We ran HSE06 on RTP (rubidium titanyl phosphate) and found that its calculated min. direct gap is 4.92 eV. When it is measured, the optical gap is 3.44 eV (along a, polarized transmission).
We ran rev-vdW-DF2 on Al4BaSe7 [Pc, #7] and found that its a-axis length is 7.672 angstrom, its length of lattice vector b is 6.540 angstrom, its unit cell dimension c is 14.719 angstrom and its beta is 121.22 degrees.
We ran revTPSS on Cu3Au-type PbPd3 and found that its enthalpy of formation is -0.31 eV atom⁻¹. In experiments on PbPd3 (Pm-3m), the formation enthalpy is -118.4 kJ/mol (high-temperature direct synthesis calorimetry).
When MnKCs2F6 [Fm-3m, #225] is calculated with r2SCAN+rVV10, the spin contribution to the Mn magnetic moment is 3.25 μB.
We ran PBE+D3 on orthorhombic heptachromium tricarbide and found that its a-axis length is 4.456 angstrom, its length of lattice vector b is 6.866 angstrom and its unit cell dimension c is 11.964 angstrom. When Cr7C3 (Pnma) is measured, a = 4.526, b = 7.01, c = 12.142 Å (diffraction, on the paper's own axes).
When orthorhombic lanthanum gallate is calculated with HSE06, the calculated min. direct gap is 5.56 eV. Experimentally, LaGaO3 (Pnma) has a band gap of 4.4 eV.
We ran PBE0 on rock salt chromium nitride [Fm-3m, #225] and found that its enthalpy of formation is -0.80 eV atom⁻¹. When CrN (Fm-3m) is measured, the formation enthalpy is -125 kJ/mol (face centred cubic).
When CeSi (cerium monosilicide) [Pnma, #62] is calculated with AM05, the enthalpy of formation is -0.65 eV atom⁻¹.
We ran revPBE on 2H-tungsten diselenide (remark: it relaxed far from the starting structure) and found that its cell volume per atom is 31.0 Å^3/atom. As measured, it has a volume of 20.15 Å³/atom (diffraction).
When Tl3CuNb2Se12 [P21/c] is calculated with r2SCAN, the a-axis length is 9.748 angstrom, the length of lattice vector b is 13.576 angstrom, the unit cell dimension c is 17.118 angstrom and the beta is 118.14 degrees.
We ran rev-vdW-DF2 on inverse spinel nickel ferrite [Imma, #74] and found that its calculated VBM–CBM gap is 0.00 eV.
We ran PBE0 on romarchite (tin monoxide) and found that its enthalpy of formation is -1.22 eV atom⁻¹. Measurements on it find a formation enthalpy of -286.4 kJ/mol (298 K).
When chalcopyrite CdSnAs2 [I-42d] is calculated with PBE, the enthalpy of formation is -0.14 eV atom⁻¹. When it is measured, the formation enthalpy is -60.7 kJ/mol.
When rock-salt HfN [Fm-3m] is calculated with PBE, the elastic constant C33 is 572 GPa, the elastic constant C44 is 114 GPa and the elastic constant C66 is 114 GPa. Experimentally, it has a C44 of 150 GPa (295 K, neutron scattering).
When wurtzite-stannite CdCu2SiS4 is calculated with r2SCAN+D3, the a-axis length is 7.569 angstrom, the length of lattice vector b is 6.397 angstrom and the unit cell dimension c is 6.208 angstrom. Experimentally, it has a = 7.6, b = 6.48, c = 6.25 Å (diffraction, on the paper's own axes).
When Mn2Al3Si3O14H3 [P2_1/m, #11] is calculated with rVV10, the a-axis length is 8.736 angstrom, the length of lattice vector b is 5.816 angstrom, the unit cell dimension c is 9.778 angstrom and the beta is 109.14 degrees.